Simulation summary

Compound; Symmetry; Case; Method; Remark; Result; experimental value
TiSn2Se6; No. 12; -3% isotropic strain within the (001) plane; r2SCAN+rVV10; -; "unit cell dimension a 13.45 angstrom; b 3.628 angstrom; c-axis lattice parameter 9.307 angstrom; density 5.765 g/cm3; avg. NN distance rNN 2.615 angstrom; shortest Sn nearest-neighbour distance 2.653 angstrom"; -
KNaCa2I2Br4; No. 38; -; MGGAC; doubtful; reciprocal of the direction-averaged inverse hole effective mass 1.226 mₑ; -
Cd4HgSeTe4; R3m; -; r2SCAN+rVV10; -; atomic volume 33.3 Å³ per atom; -
Zn3Al2Te6; No. 146; -; HSE06; -; calculated band gap 2.45 eV; -
WNi3Ga2; P4/mmm; -; r2SCAN-L; -; formation energy per atom -0.20 eV/atom; -
hexagonal Gd2O3; -; biaxially strained by -3.6% in the (10-10) plane, cell otherwise fixed; HSE06; -; "maximum spin magnetic moment on a single atom 6.905 μB; energy relative to the unstrained structure 38.34 meV/atom; average of the two in-plane principal stresses (tension taken as positive) -13.02 GPa"; -
1T-VTe2; No. 164; strained +4.5% in shear between [1-100] and [11-20]; rVV10; -; frequency of the lowest Γ-point optical mode (negative values denote imaginary frequencies) 96.80 cm⁻¹; -
NaAsF6; No. 148; -; LDA; -; electron effective mass 0.94 mₑ; -
InAl4P4As; No. 160; under uniaxial strain of -1% in the [1-100] direction; GFN1-xTB (tight binding); -; atomic volume 22.3 Å³ per atom; -
MgGa3; No. 139; -; PBEsol; -; atomic volume 17.8 Å³ per atom; -
Nb4GeSn3; No. 215; -; SCAN; doubtful: it includes the strain energy of another functional's geometry; formation energy per atom 1.21 eV/atom; -
SrNbO3; No. 167; -; TPSS; -; density of states within about 0.4 eV of the Fermi energy 0.262 states/eV per atom; -
HfGaAl; No. 129; -; MACE-MPA-0 (machine-learned potential); -; atomic volume 17.4 Å³ per atom; -
In2GeTe; I-42d; -; SOGGA; -; atomic volume 31.8 Å³ per atom; -
fluorite CaF2; -; -; DSH; -; calculated band gap 12.89 eV; band gap = 12.0 eV (298 K)
CaAg4P2; No. 65; -; HSE06; -; frequency of the lowest Γ-point optical mode (negative values denote imaginary frequencies) 69.60 cm⁻¹; -
MgHgSi2P4; No. 82; -; PET-OMAD-S (machine-learned potential); -; "frequency of the lowest Γ-point optical mode (negative values denote imaginary frequencies) 64.84 cm⁻¹; orientation-averaged phonon thermal conductivity at room temperature 6.102 W m-1 K-1; lattice thermal conductivity κ⊥ (normal to c) at room temperature 6.403 W m-1 K-1; κL along the c axis at room temperature 5.500 W m-1 K-1; directionally averaged lattice thermal conductivity at room temperature without isotope scattering 6.172 W m-1 K-1"; -
CoNiAgIr; No. 25; under uniaxial strain of -1% in the [010] direction; SevenNet-l3i5 (machine-learned potential); -; frequency of the lowest Γ-point optical mode (negative values denote imaginary frequencies) 58.82 cm⁻¹; -
VIr; Cmcm; -; PBEsol; -; formation energy per atom -0.51 eV/atom; -
cubic MgO2; -; -4.5% isotropic strain within the (001) plane; r2SCAN; -; frequency of the lowest Γ-point optical mode (negative values denote imaginary frequencies) 207.7 cm⁻¹; -
Mg3BN3; No. 123; -3% isotropic strain within the (001) plane; N12-SX; -; calculated minimum direct energy gap 1.987 eV; -
BaGeTeO6; No. 188; -; GW (G0W0@HSE06); -; calculated minimum direct energy gap 6.556 eV; -
Sc4AsSe3; No. 65; -; r2SCAN+rVV10; -; atomic volume 20.2 Å³ per atom; -
LaZrSi; No. 129; -; optB86b-vdW; -; atomic volume 24.4 Å³ per atom; -
Pb2GeSi9; No. 156; -; r2SCAN; -; formation energy per atom 0.23 eV/atom; -
half-Heusler YNiBi; -; under 4 GPa; r2SCAN; -; calculated band gap 0.33 eV; -
LiCu2VSe4; No. 111; -; HISS+SOC; -; incompressibility 21 GPa; -
Sc2S3; No. 148; under 2 GPa; HSE06; -; calculated band gap 2.38 eV; Sc2S3 (Fddd): optical gap = 2.53 eV (at an unstated temperature, by diffuse reflectance, on a powder)
ScZnNiIn; No. 216; -; HSE06; -; "elastic stiffness constant C44 70.13 GPa; Poisson's ratio (Voigt–Reuss–Hill average) 0.314; polycrystalline P-wave velocity 4.729 km/s; transverse acoustic velocity vT in polycrystalline form 2.465 km/s; Debye temperature from elastic constants 323.2 K"; -
In3Al2AsSb4; No. 160; -; PBEsol; -; formation energy per atom -0.11 eV/atom; -
MoRhCu; No. 44; -; r2SCAN-L; -; "density of states within about 0.2 eV of the Fermi energy 0.680 states/eV per atom; average vF 4.319 10⁵ m/s"; -
Sm2Rh6BC; No. 225; -; r2SCAN; doubtful: the cell isn't fully relaxed; "density of states within about 0.4 eV of the Fermi energy 1.191 states/eV per atom; spin polarization near EF 73.49 %; maximum spin magnetic moment on a single atom 5.319 μB"; -